Calculated properties

1. Mo₃S₈W (Imm2): GFN1-xTB (tight binding) (remark: doubtful: it relaxed to a cell whose proportions differ from the given one's by over 8%) electron effective mass 0.83 electron masses
2. strontium magnesium tungstate (P4/mbm): r2SCAN energy relative to the I4/m order 198.4 meV/atom
3. O₄SiSn (P2₁), at 4.5 GPa: PBE (remark: doubtful) hole mass (harmonic mean over directions) 4.648 m_e
4. potassium magnesium fluoride fluoroperovskite: PBE lowest optical phonon at the zone centre (negative if imaginary) 143.9 cm⁻¹, mean electronic relative permittivity 2.050, long-wavelength refractive index (mean over directions) 1.432, birefringence (extraordinary less ordinary index) 0.000; vs experiment: electronic permittivity = 1.85 (single crystal, infrared reflectivity at room temperature), refractive index = 1.404 (at 632.8 nm)
5. AsB₄Sb₃ (Cm), at 0.5 GPa: PBEsol (remark: doubtful) electron effective mass 0.30 electron masses
6. titanium phosphide (P6₃/mmc): AM05 (remark: doubtful: it includes the strain energy of another functional's geometry) formation energy -1.13 eV per atom; vs experiment: formation enthalpy = -282.8 kJ/mol (298 K, relative to red phosphorus)
7. GdFeO3-type SRO: PBEsol lattice constant a 5.499 Å, lattice constant b 7.797 Å, lattice constant c 5.533 Å, density 6.626 g/cm³, mean distance to the nearest neighbour 2.074 Å, shortest distance from O to its first shell of neighbours 1.980 Å; vs experiment: a = 5.568, b = 7.845, c = 5.532 Å (diffraction, on the paper's own axes), density = 6.484 g/cm³ (orthorhombic)
8. strontium aluminum tantalate (P4/mmm): MACE-MPA-0 (machine-learned potential) formation energy -3.17 eV per atom
9. O₆SnSr₂Zr (C2/m): SevenNet-0 (machine-learned potential) formation energy -2.78 eV per atom
10. PtSTe, 2D sheet: PBE density of states within about 0.2 eV of the Fermi level 0.990 states/eV per atom
11. GeBiSbSe4 (R3m): PET-OMat-S (machine-learned potential) (remark: doubtful: it includes the strain energy of another functional's geometry) formation energy -0.03 eV per atom
12. O₅SnW (I4mm): PBEsol+U calculated smallest direct gap 1.823 eV